* monoclinic K3USb2Se6 (C2/m, no. 12): r2SCAN+rVV10 shifted to the HSE06 gap refractive index in the long-wavelength limit 2.84, ion-clamped dielectric constant 8.08, n at 589 nm 2.80, Δn(λ → ∞) 0.463, birefringence (λ = 589 nm) 0.143, energy at which direct absorption first reaches 1 per micrometre 1.35 eV
* monoclinic Cs3LaDy2Se6 (C2/m, no. 12): r2SCAN+rVV10 shifted to the HSE06 gap refractive index in the long-wavelength limit 2.27, ion-clamped dielectric constant 5.14, n at 589 nm 2.41, Δn(λ → ∞) 0.076, birefringence (λ = 589 nm) 0.105, constringence 11
* LiMnSnS4 (Imma): r2SCAN shifted to the HSE06 gap refractive index in the long-wavelength limit 2.87, ion-clamped dielectric constant 8.25, n at 589 nm 2.50, Δn(λ → ∞) 0.152, birefringence (λ = 589 nm) 0.433, energy at which direct absorption first reaches 1 per micrometre 1.14 eV
* triclinic FePaV2O6 (P1, no. 1): r2SCAN+U shifted to the HSE06 gap refractive index in the long-wavelength limit 2.42, ion-clamped dielectric constant 5.88, n at 589 nm 2.38, Δn(λ → ∞) 0.221, birefringence (λ = 589 nm) 0.447, energy at which direct absorption first reaches 1 per micrometre 1.85 eV
* monoclinic Ca2RhRuO6 (P21/c, no. 14): r2SCAN shifted to the HSE06 gap refractive index in the long-wavelength limit 3.26, ion-clamped dielectric constant 10.6, n at 589 nm 3.26, Δn(λ → ∞) 0.123, birefringence (λ = 589 nm) 0.325, energy at which direct absorption first reaches 1 per micrometre 1.43 eV
* orthorhombic perovskite GdRuO3: r2SCAN shifted to the HSE06 gap refractive index in the long-wavelength limit 2.97, ion-clamped dielectric constant 8.83, n at 589 nm 3.50, Δn(λ → ∞) 0.175, birefringence (λ = 589 nm) 0.485, energy at which direct absorption first reaches 1 per micrometre 1.79 eV
* monoclinic Na3Cr2MoO6 (C2/m, no. 12): r2SCAN+U shifted to the HSE06 gap refractive index in the long-wavelength limit 2.02, ion-clamped dielectric constant 4.07, n at 589 nm 2.07, Δn(λ → ∞) 0.170, birefringence (λ = 589 nm) 0.196, constringence 26
* orthorhombic BaLaCuO3 (Cmcm, no. 63): r2SCAN shifted to the HSE06 gap refractive index in the long-wavelength limit 1.99, ion-clamped dielectric constant 3.97, n at 589 nm 2.05, Δn(λ → ∞) 0.076, birefringence (λ = 589 nm) 0.094, constringence 24
* NiCO3 (Pnma): r2SCAN+U shifted to the HSE06 gap refractive index in the long-wavelength limit 1.80, ion-clamped dielectric constant 3.23, n at 589 nm 1.82, Δn(λ → ∞) 0.170, birefringence (λ = 589 nm) 0.183, constringence 45 [lab value: NiCO3 (R-3c): refractive index 1.913 (powder, at 589 nm, in the basal plane, grain immersion in white light)]
* rhombohedral NpBr2F (R3m, no. 160): r2SCAN+rVV10 shifted to the HSE06 gap refractive index in the long-wavelength limit 1.91, ion-clamped dielectric constant 3.66, n at 589 nm 1.96, Δn(λ → ∞) 0.015, birefringence (λ = 589 nm) 0.021, constringence 25
* Zn2(PO4)F (C2/c): r2SCAN shifted to the HSE06 gap refractive index in the long-wavelength limit 1.67, ion-clamped dielectric constant 2.80, n at 589 nm 1.69, Δn(λ → ∞) 0.014, birefringence (λ = 589 nm) 0.015, constringence 73
* cubic Ag3TaTe4 (P-43m, no. 215): r2SCAN+rVV10 shifted to the HSE06 gap refractive index in the long-wavelength limit 2.75, ion-clamped dielectric constant 7.58, n at 589 nm 3.20, energy at which direct absorption first reaches 1 per micrometre 2.49 eV, theoretical optical absorption onset relative to Eg 0.59 eV, energy at which direct absorption first reaches 10 per micrometre 2.63 eV
* rhombohedral FrCrTe2 (R3m, no. 160): r2SCAN+rVV10 shifted to the HSE06 gap refractive index in the long-wavelength limit 3.06, ion-clamped dielectric constant 9.34, n at 589 nm 3.20, Δn(λ → ∞) 0.272, birefringence (λ = 589 nm) 0.278, energy at which direct absorption first reaches 1 per micrometre 1.52 eV
* orthorhombic PbB5O7F3 (Cmc21, no. 36): r2SCAN shifted to the HSE06 gap with spin–orbit coupling refractive index in the long-wavelength limit 1.63, ion-clamped dielectric constant 2.66, n at 589 nm 1.65, Δn(λ → ∞) 0.087, birefringence (λ = 589 nm) 0.091, constringence 54
* rhombohedral Sc2Te3 (R-3m, no. 166): r2SCAN shifted to the HSE06 gap with spin–orbit coupling refractive index in the long-wavelength limit 3.18, ion-clamped dielectric constant 10.1, n at 589 nm 4.16, Δn(λ → ∞) 0.280, birefringence (λ = 589 nm) 0.368, energy at which direct absorption first reaches 1 per micrometre 1.61 eV
* cubic Cs4SrNp3O12 (Im-3m, no. 229): r2SCAN shifted to the HSE06 gap refractive index in the long-wavelength limit 2.08, ion-clamped dielectric constant 4.32, n at 589 nm 2.16, constringence 18, energy at which direct absorption first reaches 1 per micrometre 3.67 eV, theoretical optical absorption onset relative to Eg 0.40 eV
* triclinic C6H14MgN8O14 (P-1, no. 2): r2SCAN+rVV10 shifted to the HSE06 gap refractive index in the long-wavelength limit 1.76, ion-clamped dielectric constant 3.11, n at 589 nm 1.84, Δn(λ → ∞) 0.460, birefringence (λ = 589 nm) 0.548, constringence 12
* cubic Fr2RbCuF6 (Fm-3m, no. 225): r2SCAN shifted to the HSE06 gap refractive index in the long-wavelength limit 1.59, ion-clamped dielectric constant 2.54, n at 589 nm 1.61, constringence 37, energy at which direct absorption first reaches 1 per micrometre 4.30 eV, theoretical optical absorption onset relative to Eg 0.00 eV
* hexagonal Rb2NaP (P63/mmc, no. 194): r2SCAN+rVV10 shifted to the HSE06 gap refractive index in the long-wavelength limit 2.49, ion-clamped dielectric constant 6.19, n at 589 nm 3.30, Δn(λ → ∞) 0.041, birefringence (λ = 589 nm) 0.261, energy at which direct absorption first reaches 1 per micrometre 1.16 eV
* triclinic Li2Fe(PO4)2 (P-1, no. 2): r2SCAN+U shifted to the HSE06 gap refractive index in the long-wavelength limit 1.91, ion-clamped dielectric constant 3.65, n at 589 nm 2.21, Δn(λ → ∞) 0.536, birefringence (λ = 589 nm) 1.137, energy at which direct absorption first reaches 1 per micrometre 2.52 eV
* monoclinic NaAgGaCl5 (C2/c, no. 15): r2SCAN+rVV10 shifted to the HSE06 gap refractive index in the long-wavelength limit 1.71, ion-clamped dielectric constant 2.93, n at 589 nm 1.74, Δn(λ → ∞) 0.056, birefringence (λ = 589 nm) 0.061, constringence 39
* monoclinic Ca3Si2As4 (P21/c, no. 14): r2SCAN shifted to the HSE06 gap refractive index in the long-wavelength limit 3.03, ion-clamped dielectric constant 9.20, n at 589 nm 3.66, Δn(λ → ∞) 0.178, birefringence (λ = 589 nm) 0.340, energy at which direct absorption first reaches 1 per micrometre 2.03 eV
* monoclinic RaLu2F8 (C2/m, no. 12): r2SCAN shifted to the HSE06 gap refractive index in the long-wavelength limit 1.57, ion-clamped dielectric constant 2.47, n at 589 nm 1.58, Δn(λ → ∞) 0.012, birefringence (λ = 589 nm) 0.013, constringence 110
* monoclinic RbK2PbF8 (P2/m, no. 10): r2SCAN shifted to the HSE06 gap refractive index in the long-wavelength limit 1.43, ion-clamped dielectric constant 2.06, n at 589 nm 1.45, Δn(λ → ∞) 0.101, birefringence (λ = 589 nm) 0.120, constringence 39
* orthorhombic CsHo3Te5 (Pnma, no. 62): r2SCAN+rVV10 shifted to the HSE06 gap refractive index in the long-wavelength limit 2.67, ion-clamped dielectric constant 7.15, n at 589 nm 3.15, Δn(λ → ∞) 0.094, birefringence (λ = 589 nm) 0.114, energy at which direct absorption first reaches 1 per micrometre 2.14 eV
* orthorhombic Ca2(AsO4)Cl (Pbcm, no. 57): r2SCAN shifted to the HSE06 gap refractive index in the long-wavelength limit 1.74, ion-clamped dielectric constant 3.03, n at 589 nm 1.76, Δn(λ → ∞) 0.026, birefringence (λ = 589 nm) 0.028, constringence 52
* rhombohedral KAuI2 (R-3m, no. 166): r2SCAN shifted to the HSE06 gap with spin–orbit coupling refractive index in the long-wavelength limit 1.74, ion-clamped dielectric constant 3.02, n at 589 nm 1.78, Δn(λ → ∞) 0.311, birefringence (λ = 589 nm) 0.352, constringence 22
* monoclinic Ge3AsP2 (C2/m, no. 12): r2SCAN+rVV10 shifted to the HSE06 gap refractive index in the long-wavelength limit 3.42, ion-clamped dielectric constant 11.7, n at 589 nm 3.95, Δn(λ → ∞) 0.031, birefringence (λ = 589 nm) 0.190, energy at which direct absorption first reaches 1 per micrometre 1.56 eV
* trigonal PbYIO6 (P-31c, no. 163): r2SCAN shifted to the HSE06 gap refractive index in the long-wavelength limit 1.98, ion-clamped dielectric constant 3.92, n at 589 nm 2.03, Δn(λ → ∞) 0.053, birefringence (λ = 589 nm) 0.052, constringence 24
* double perovskite Ba2CdWO6: r2SCAN shifted to the HSE06 gap refractive index in the long-wavelength limit 2.09, ion-clamped dielectric constant 4.37, n at 589 nm 2.14, constringence 29, energy at which direct absorption first reaches 1 per micrometre 4.84 eV, theoretical optical absorption onset relative to Eg 0.28 eV
* monoclinic SnAs4S7 (P21/m, no. 11): r2SCAN+rVV10 shifted to the HSE06 gap refractive index in the long-wavelength limit 3.63, ion-clamped dielectric constant 13.2, n at 589 nm 4.19, Δn(λ → ∞) 0.795, birefringence (λ = 589 nm) 1.419, energy at which direct absorption first reaches 1 per micrometre 0.78 eV
* trigonal PbTaNbO6 (P-31c, no. 163): r2SCAN shifted to the HSE06 gap with spin–orbit coupling refractive index in the long-wavelength limit 2.20, ion-clamped dielectric constant 4.86, n at 589 nm 2.28, Δn(λ → ∞) 0.046, birefringence (λ = 589 nm) 0.040, constringence 21